DFT results

Task: estimate the PET-OMAD-S (machine-learned potential) result for tetragonal Al2GeS in I-42d (remark: without LO-TO splitting).
Answer: maximum zone-center phonon frequency (no LO-TO splitting) 391 cm-1

Q: What does SevenNet-l3i5 (machine-learned potential) give for monoclinic PbBiO2F in P21/m?
A: The lowest zone-centre optic mode frequency (negative when imaginary) is 55.15 cm-1.

Q: What does PBEsol give for In4Al2AsSb5 in P3m1?
A: The formation energy from the elements is -0.09 eV/atom.

Task: estimate the HSE06 result for monoclinic BaMg2Pb3S6 in C2/m.
Answer: calculated minimum direct band gap 1.777 eV

Task: estimate the LDA result for Sr2AuAs in R3m (remark: without LO-TO splitting).
Answer: maximum zone-center phonon frequency (no LO-TO splitting) 167 cm-1

When unstrained InGaO3 (P63/mmc) is measured, the volume is 11.42 Å³/atom (diffraction).
Task: estimate the r2SCAN result for rhombohedral InGaO3 in R3c ((0001) in-plane biaxial strain of +1.5%).
Answer: volume per atom 11.2 Å³/atom

Task: estimate the r2SCAN result for orthorhombic CaMgC3 in Pmn21 (remark: doubtful: the cell and its end members may not have kept one structure).
Answer: formation energy referenced to the Pnnm phases of Mg2C3 and Ca2C3 27 meV per atom

Q: What does r2SCAN give for monoclinic KAsF4 in C2 ((001) in-plane biaxial strain of +1.5%)?
A: The lowest zone-centre optic mode frequency (negative when imaginary) is 88.13 cm-1, the mean electronic dielectric constant ε∞ is 2.122 and the zero-frequency electronic refractive index (directional average) is 1.457.

Task: estimate the HLE17 result for tetragonal Ca4AsSeSCl in I-4m2.
Answer: calculated E_gap 1.90 eV

Q: What does r2SCAN+rVV10 give for monoclinic SrAg2GeS2Se2 in C2?
A: The effective mass of electrons is 0.23 m0.

Q: What does r2SCAN give for tetragonal Ba2Li in I4/mcm (same cell size and shape as Ba2Zn)?
A: The DOS within ~0.2 eV of EF is 1.398 states/eV per atom, the Drude plasma energy ħω_p averaged over directions is 2.666 eV, the in-plane Drude plasma frequency is 2.424 eV, the c-axis unscreened plasma energy is 3.095 eV, the orientationally averaged ρλ figure of merit is 20.53 10⁻¹⁶ Ω m² and the in-plane ρ0 × λ (⊥ c) is 25.35 10⁻¹⁶ Ω m².

Task: estimate the rigid-ion Morse (force field) result for B4 zinc oxide ((10-10) in-plane biaxial strain of +1.2%).
Answer: strain energy 1.661 meV per atom and average in-plane stress (σxx + σyy)/2 (tensile > 0) 1.910 GPa

Task: estimate the PET-OMAD-S (machine-learned potential) result for tetragonal CaSrSb in I4/mmm.
Answer: volume per atom 33.3 Å³/atom

Q: What does B3PW91 give for monoclinic magnesium sulfide (MgS) in C2/m?
A: The calculated E_gap is 4.21 eV.

Task: estimate the PBEsol result for cubic ordered Ge0.125Si0.875 in P-43m (under uniaxial strain of +2.4% in the [111] direction, other dimensions fixed).
Answer: strain energy 6.642 meV per atom and uniaxial normal stress (compression negative) 4.305 GPa

Task: estimate the SevenNet-0 (machine-learned potential) result for tetragonal MgSc2CAs in P4/mmm (remark: without LO-TO splitting).
Answer: maximum zone-center phonon frequency (no LO-TO splitting) 526 cm-1

Q: What does r2SCAN+D3(BJ) give for trigonal Hf2TiS4Se2 in P3m1?
A: The harmonic average of the effective mass of holes over crystal directions is 0.197 m0.

Q: What does PET-OMAD-S (machine-learned potential) give for monoclinic Rb2KNaPt2C4 in Cm?
A: The volume per atom is 23.6 Å³/atom.

Task: estimate the PBEsol result for rhombohedral Rb2InBiCl6 in R3.
Answer: elastic constant C33 15.48 GPa, elastic constant C44 8.04 GPa, Poisson's ratio (Hill) 0.362, longitudinal sound velocity vl (polycrystalline) 2.603 km/s, polycrystalline transverse sound velocity 1.209 km/s and ΘD (elastic) 124.8 K

Task: estimate the LDA result for NaAlPo2 in I4/mcm (remark: doubtful: it includes the strain energy of another functional's geometry).
Answer: formation energy from the elements -0.42 eV/atom

Task: estimate the GFN1-xTB (tight binding) result for rhombohedral In5N4P in R3m (under uniaxial strain of -0.75% in the [0001] direction).
Answer: strain energy 0.237 meV per atom and uniaxial normal stress (compression negative) -0.643 GPa

Task: estimate the MS2 result for FeMo2Mn in F-43m (remark: doubtful).
Answer: formation energy from the elements 0.14 eV/atom

Task: estimate the PBEsol result for tetragonal Mn2Al in I4/mcm (remark: not the ground state; doubtful).
Answer: volume per atom 12.1 Å³/atom

Task: estimate the r2SCAN result for BaZnGa3 in I4mm.
Answer: DOS within ~0.2 eV of EF 0.369 states/eV per atom